{"formula": "rhombohedral Mg₄Ag₃Au", "sg": "#166", "xc": "r2SCAN meta-GGA", "imaginary part of the interband dielectric function at 3 eV": 3.4, "imaginary part of the interband dielectric function at 5 eV": 3.0}
{"formula": "NaYb(CO3)F2", "sg": "Pnma", "xc": "r²SCAN shifted to the HSE06 gap", "index of refraction along a at a wavelength of 589 nm": 1.69, "real part of the refractive index for E ∥ b at 589 nm": 1.47, "index of refraction along c at a wavelength of 589 nm": 1.56}
{"formula": "tetragonal SrAu₃Zn", "sg": "#107", "xc": "r2SCAN meta-GGA", "Re ε_r at 633 nm wavelength": -12, "ε_2 at 633 nm": 17}
{"formula": "Al5O6(BO3)", "sg": "Cmc21", "xc": "r2SCAN meta-GGA", "atomic volume [Å^3/atom]": 10.9, "expt.": "volume = 10.91 Å³/atom (diffraction)"}
{"formula": "monoclinic CsFeP₄O₁₂", "sg": "#4", "xc": "r²SCAN+U", "closest P–O contact distance [angstrom]": 1.46, "closest Fe–O contact distance [angstrom]": 1.98, "closest Cs–O contact distance [angstrom]": 2.93}
{"formula": "monoclinic Fe₂AsP₃", "sg": "#6", "xc": "GW (G0W0@r²SCAN)", "calculated band gap [eV]": 0.63}
{"formula": "tetragonal RbCeTe₄", "sg": "#125", "xc": "HSE06 hybrid DFT", "calculated minimum vertical gap between the valence and conduction bands [eV]": 1.21}
{"formula": "orthorhombic FrLiCm₂O₄", "sg": "#63", "xc": "r2SCAN meta-GGA", "electron effective mass along a [mₑ]": 0.40, "effective electron mass in the c direction [mₑ]": 1.2, "electron effective mass along the b axis [mₑ]": 1.5}
{"formula": "monoclinic Ag₂TiF₇", "sg": "#15", "xc": "r2SCAN meta-GGA", "elastic constant C11 [GPa]": 161, "elastic constant C12 [GPa]": 63.8, "elastic constant C13 [GPa]": 22.8, "elastic constant C22 [GPa]": 104, "elastic constant C23 [GPa]": 22.1, "elastic constant C33 [GPa]": 55.0}
{"formula": "tetragonal La₂Ir₃AuGa₄", "sg": "#115", "xc": "r2SCAN meta-GGA", "hyperbolic bandwidth [eV]": 0.00, "average imaginary part of the interband relative permittivity (800–2500 nm)": 37}
{"formula": "tetragonal FePtInO₆", "sg": "#102", "xc": "r²SCAN+U", "valence-band separation E_v1 − E_v2 within the VBM spin channel [eV]": 0.00}
{"formula": "cubic Nb₃Al₃N", "sg": "#227", "xc": "r2SCAN meta-GGA", "enthalpy of formation [eV/atom]": -0.72}
{"formula": "monoclinic Y₂ScZrP₄", "sg": "#10", "xc": "r2SCAN meta-GGA", "color coordinate L*": 68, "colour parameter a*": -2, "CIELAB yellow-blue coordinate b*": -2, "chroma in the CIE L*a*b* colour space": 3}
{"formula": "cubic Eu₂ScSbO₆", "sg": "#225", "case": "Mössbauer hyperfine parameters of 121Sb", "xc": "r2SCAN meta-GGA", "antimony isomer shift referenced to InSb [mm/s]": 8.89, "Sb Mössbauer quadrupole coupling constant e²qQ [mm/s]": 0.00}
{"formula": "K3Ge2Nb3O13", "sg": "P-62m", "xc": "r2SCAN meta-GGA", "atomic volume [Å^3/atom]": 13.8, "expt.": "volume = 14.14 Å³/atom (diffraction)"}
{"formula": "Sc4Ru7As6", "sg": "Im-3m", "xc": "r2SCAN meta-GGA", "closest Ru–As contact distance [angstrom]": 2.53, "closest Sc–Ru contact distance [angstrom]": 2.86}